We ran DFT-r2SCAN on a neutral Zr-on-Mg antisite in Mg4Zr5 [I4/mmm] (27-atom cell) and found that its mean outward displacement of first-shell atoms from the defect site is -0.013 Å and its greatest distance moved by any host atom is 0.095 Å. When bcc Ta (311) (4.5 Å thin film) is calculated with DFT-HSE06, the density of electronic states g(E) within roughly 0.2 eV on either side of the Fermi level is 0.747 states/eV per atom. We ran r2SCANh on H4Mn2P2SO9 [P1] (far pair) (remark: not the ground state; doubtful) and found that its calculated widest DOS gap near the Fermi level E_F is 1.536 eV. When CuInSn [P4/nmm] is calculated with DFT-r2SCAN, the density of electronic states g(E) within roughly 0.4 eV on either side of the Fermi level is 0.356 states/eV per atom. We ran DFT-r2SCAN on an Y-for-Ti substitution (YTi) in cubic Rh₃Ti [Pm3̄m] (doped with 12.5% yttrium) and found that its a is 3.846 Å, its ⟨d⟩ from the doped site to its 12 NNs is 2.810 Å and its ΔV/V (per-atom volumes) is 2.013 %. We ran optPBE-vdW on tetragonal CaScSe₂ (110) [P4/mmm] (8.4 Å thin film) (remark: doubtful: it includes the strain energy of another functional's geometry) and found that its surface energy per unit area is 0.49 J/m^2. When the (10-10) surface of Y3ZnAl2 [P-3m1] (4.4 Å film) is calculated with DFT (LDA), the density of electronic states g(E) within roughly 0.2 eV on either side of the Fermi level is 0.919 states/eV per atom. We ran r2SCAN-L on a Ga-for-Si substitution (GaSi) in wadsleyite (Mg₂O₄Si) (on 1 of 4 sublattice sites) and found that its calculated widest DOS gap near the Fermi level E_F is 4.478 eV and its calculated occupied-unoccupied gap is 0.199 eV. Experiment gives undoped Mg2O4Si (forsterite, Pnma) an optical gap of 7.5 eV (single crystal, onset of absorption, possibly excitonic, band gap may be higher, optical transmission). We ran DFT-PBEsol on Hg substituting for Ag in AgZn2AlTe4 [I-42m] (1 in 4) and found that its calculated widest DOS gap near the Fermi level E_F is 0.880 eV and its calculated occupied-unoccupied gap is 0.000 eV. We ran PET-OMAD-S (machine-learned potential) on tetragonal Sc₅Se₄Si (100) [I4/m] (12.8 Å thin film) and found that its surface energy per unit area is 0.99 J/m^2. We ran SCAN0 on Pd substituting for Hf in cotunnite HfO2 [Pnma] (1 in 8) and found that its calculated widest DOS gap near the Fermi level E_F is 4.430 eV and its calculated occupied-unoccupied gap is 4.430 eV. Experiment gives undoped HfO2 (phase not stated) a band gap of 5.5 eV (bulk). We ran DFT-PBEsol on a neutral Ag vacancy in CaAg2AlS4 [I-42m] (32-atom cell) and found that its density of electronic states g(E) within roughly 0.4 eV on either side of the Fermi level is 0.261 states/eV per atom. When monoclinic La₄Pd₂Sn₅ [C2/m] is calculated with DFT-r2SCAN, the density of electronic states g(E) within roughly 0.4 eV on either side of the Fermi level is 0.470 states/eV per atom. We ran r2SCAN+SOC on a Sn-for-In substitution (SnIn) (site 1 of 2) in triclinic Al₄In₂N₃P₃ [P1] (on 1 of 4 sublattice sites) (remark: doubtful: it includes the strain energy of another functional's geometry) and found that its energy of substitution is 0.78 eV. When monoclinic BaIn₄Sb₂ (010) [C2/m] (10.2 Å thin film) is calculated with DFT-HSE06, the work function Φ is 3.70 eV. We ran SCAN+rVV10 on tetragonal MgPd₈ (100) [I4/mmm] (8.2 Å thin film) and found that its density of electronic states g(E) within roughly 0.2 eV on either side of the Fermi level is 1.373 states/eV per atom. We ran r2SCAN+D4 on a sheet of In2Sb4Te9 [Cm] (1 layer) (remark: doubtful) and found that its VBM depth below vacuum is 5.24 eV. When BaSrBi4O12 [C2/m] is calculated with r2SCAN+rVV10 (remark: doubtful), the harmonic mean of the directional hole effective masses is 4.107 m₀. We ran DFT-r2SCAN on orthorhombic InLaZn₂ [Pmma] and found that its a is 5.384 Å, its lattice parameter b is 4.271 Å, its lattice constant c is 7.758 Å, its D_calc is 7.157 g/cm3, its average nearest-neighbor distance is 2.802 Å and its minimum interatomic distance is 2.628 Å. When orthorhombic AgAu₃Sn₂ (100) [Cmcm] (12.0 Å thin film) is calculated with vdW-DF3-opt2, the work function Φ is 4.42 eV. We ran BLYP on tetragonal InLaO (100) [P4/nmm] (10.1 Å thin film) (remark: doubtful: it includes the strain energy of another functional's geometry) and found that its surface energy per unit area is 0.51 J/m^2. When Ga substituting for Al in LaIrAl [P-62m] (11.1% Ga) is calculated with DFT-PBEsol, the density of electronic states g(E) within roughly 0.4 eV on either side of the Fermi level is 0.694 states/eV per atom. We ran DFT-PBEsol on monoclinic RuSiTa (010) [P2₁/m] (5.6 Å thin film) and found that its density of electronic states g(E) within roughly 0.2 eV on either side of the Fermi level is 0.790 states/eV per atom. We ran DFT-r2SCAN on orthorhombic BiCu₄Ge₂Hf₄Sb₃Si₂ [Fmm2] and found that its average distance from Bi to its 8 nearest neighbors is 2.840 Å. When neutral Mg on the Au site (MgAu) in cubic Au₂MgSc [Fm3̄m] (64-atom simulation cell) is calculated with DFT-r2SCAN, the density of electronic states g(E) within roughly 0.4 eV on either side of the Fermi level is 0.497 states/eV per atom. We ran DFT-r2SCAN on the neutral Y vacancy (VY) in tetragonal BiLaY [P4/nmm] (24-site supercell, all Δμ = 0 relative to the elemental phases) and found that its energy of formation is 0.70 eV. When neutral Ge on the Se site (GeSe) in tetragonal CdGeSe₄Tl₂ [I4̄2m] (32-atom simulation cell) is calculated with DFT-HSE06 (remark: doubtful), the calculated widest DOS gap near the Fermi level E_F is 0.424 eV. In the lab, undoped CdGeSe4Tl2 (I-42m) shows a band gap of 1.52 eV (polycrystal, 300 K, optical absorption). We ran HISS on hexagonal AlC₂Hf₄Se (112̄0) [P6̄m2] (6.6 Å thin film) and found that its density of electronic states g(E) within roughly 0.2 eV on either side of the Fermi level is 0.381 states/eV per atom. When tetragonal Cs₄O₄Ru (100) [I4/m] (8.5 Å thin film) is calculated with DFT-r2SCAN (remark: not the ground state), the highest spin moment of any atom is 1.119 μ_B. We ran BEEF-vdW on a Fe-for-Ir substitution (FeIr) in rhombohedral IrPtTe₆ [R3̄] (on 1 of 4 sublattice sites) and found that its density of electronic states g(E) within roughly 0.4 eV on either side of the Fermi level is 0.460 states/eV per atom. We ran DFT-r2SCAN on tetragonal AgCo₂Cu (100) [I4/mmm] (8.9 Å thin film) and found that its surface energy per unit area is 1.58 J/m^2. When rhombohedral Ag₄In (0001) [R3̄m] (11.7 Å thin film) is calculated with DFT (LDA) (remark: doubtful: it includes the strain energy of another functional's geometry), the surface energy per unit area is 1.23 J/m^2.